DFT results

Task: estimate the PET-MAD-S 1.6 (machine-learned potential) result for Al₃As₂Sb [No. 31] (remark: without LO-TO splitting).
Answer: ω_max(Γ) 370 cm-1

Q: What does PET-MAD-S 1.6+D3(BJ) (machine-learned potential) give for indium monoselenide [No. 12] (biaxially strained by +0.75% in the (100) plane) (remark: doubtful: it relaxed to a cell whose proportions differ from the given one's by over 8%; without LO-TO splitting)?
A: The ω_max(Γ) is 228 cm-1.
Experimentally, unstrained InSe (gamma (layered), R3m) has a highest zone-centre phonon of 227 cm⁻¹ (Raman).

Task: estimate the PBEsol result for Hg₂GeTe₄ [No. 82] (+1.12% shear, axes [001] and [100]) (remark: without LO-TO splitting).
Answer: ω_max(Γ) 226 cm-1

Task: estimate the LDA result for ordered In₀.₂₅Ga₀.₅Al₀.₂₅As [No. 111] (remark: without LO-TO splitting).
Answer: ω_max(Γ) 356 cm-1

Task: estimate the SevenNet-l3i5 (machine-learned potential) result for BaNaOH [No. 129] (remark: without LO-TO splitting).
Answer: ω_max(Γ) 882 cm-1

Task: estimate the PBEsol result for Al₃P₂As [No. 156] (remark: without LO-TO splitting).
Answer: ω_max(Γ) 434 cm-1

Q: What does r2SCAN give for Pb₂Ge₃C [No. 8] (under 6 GPa pressure) (remark: without LO-TO splitting)?
A: The ω_max(Γ) is 655 cm-1.

Task: estimate the HSE12s result for InCaSeS [No. 160] (remark: without LO-TO splitting).
Answer: ω_max(Γ) 224 cm-1

Task: estimate the rVV10 result for sulfuric anhydride [No. 14] (+3% shear, axes [001] and [010]) (remark: without LO-TO splitting).
Answer: ω_max(Γ) 1429 cm-1

Q: What does PBEsol give for CuWTi [No. 107] (remark: without LO-TO splitting)?
A: The ω_max(Γ) is 259 cm-1.

Task: estimate the PBEsol result for ilmenite-type LN (biaxially strained by -2% in the (112̄0) plane) (remark: without LO-TO splitting).
Answer: ω_max(Γ) 778 cm-1
In experiments on unstrained LiNbO3 (R-3), the highest zone-centre phonon is 738 cm⁻¹ (powder, Raman scattering).

Q: What does r2SCAN give for beta-MoSi2 [P6222] (-1.2% biaxial strain in the (10-10) plane) (remark: without LO-TO splitting)?
A: The ω_max(Γ) is 438 cm-1.
Measurements on unstrained MoSi2 (I4/mmm) find a highest zone-centre phonon of 440 cm⁻¹ (Raman scattering).

Q: What does PET-OMat-S (machine-learned potential) give for PdCu2 [C2/m] (at 2 GPa) (remark: without LO-TO splitting)?
A: The ω_max(Γ) is 241 cm-1.

Task: estimate the HSEsol result for PtRhWV [No. 47] (+1.5% shear, axes [100] and [001]) (remark: without LO-TO splitting).
Answer: ω_max(Γ) 254 cm-1

Task: estimate the PET-OMat-S (machine-learned potential) result for CsRbLi2Te2 [P4mm] (on the lattice of CsKLi2Te2) (remark: without LO-TO splitting).
Answer: ω_max(Γ) 308 cm-1

Q: What does r2SCAN+D3(BJ) give for H₃BOF₄ [No. 2] (under 3 GPa pressure) (remark: without LO-TO splitting)?
A: The ω_max(Γ) is 3296 cm-1.

Q: What does EAM (force field) give for 4H-elemental silver [No. 194] (uniaxial strain ∥ [112̄0]: +1.2%) (remark: without LO-TO splitting)?
A: The ω_max(Γ) is 172 cm-1.

Q: What does HSE06 give for RuNiLaSi₂ [No. 119] (remark: without LO-TO splitting)?
A: The ω_max(Γ) is 392 cm-1.

Q: What does PBEsol give for In₂ScN₃ [No. 36] (remark: without LO-TO splitting)?
A: The ω_max(Γ) is 620 cm-1.

Q: What does HSE06 give for ordered CdBe₂S₁.₅Se₁.₅ [No. 156] (remark: without LO-TO splitting)?
A: The ω_max(Γ) is 647 cm-1.

Q: What does PBEsol give for SnCaS₂ [No. 123] (remark: without LO-TO splitting)?
A: The ω_max(Γ) is 229 cm-1.

Task: estimate the HSE06 result for Zn6S3Se2Te [P3m1] (remark: without LO-TO splitting).
Answer: ω_max(Γ) 330 cm-1

Task: estimate the PBEsol result for B₄PAs₂Sb [No. 25] (remark: without LO-TO splitting).
Answer: ω_max(Γ) 723 cm-1

Q: What does PBEsol give for PtPd₂V [No. 123] (biaxially strained by -1.6% in the (100) plane) (remark: without LO-TO splitting)?
A: The ω_max(Γ) is 231 cm-1.

Task: estimate the r2SCAN result for HfZr3Nb4N4 [I4mm] (remark: without LO-TO splitting).
Answer: ω_max(Γ) 550 cm-1

Task: estimate the SevenNet-0+D3(BJ) (machine-learned potential) result for NbAl₂LiO₆ [No. 146] (remark: without LO-TO splitting).
Answer: ω_max(Γ) 729 cm-1

Q: What does PBEsol give for ordered InAs₀.₇₅Sb₀.₂₅ [No. 38] (remark: without LO-TO splitting)?
A: The ω_max(Γ) is 211 cm-1.

Task: estimate the CHGNet 0.3.0+D3(BJ) (machine-learned potential) result for krypton [No. 223] (remark: without LO-TO splitting).
Answer: ω_max(Γ) 55 cm-1

Q: What does EAM (force field) give for Ag₃Pt [No. 221] (under 2 GPa pressure) (remark: without LO-TO splitting)?
A: The ω_max(Γ) is 198 cm-1.

Q: What does PBEsol give for V2Mn3Al [Cmmm] (+1.6% uniaxial strain along [100]) (remark: doubtful; without LO-TO splitting)?
A: The ω_max(Γ) is 414 cm-1.

Q: What does r2SCAN give for ordered Ge₀.₅Si₀.₅O₂ [No. 65] (remark: without LO-TO splitting)?
A: The ω_max(Γ) is 906 cm-1.

Q: What does SevenNet-l3i5 (machine-learned potential) give for Lu₂S [No. 186] (remark: without LO-TO splitting)?
A: The ω_max(Γ) is 216 cm-1.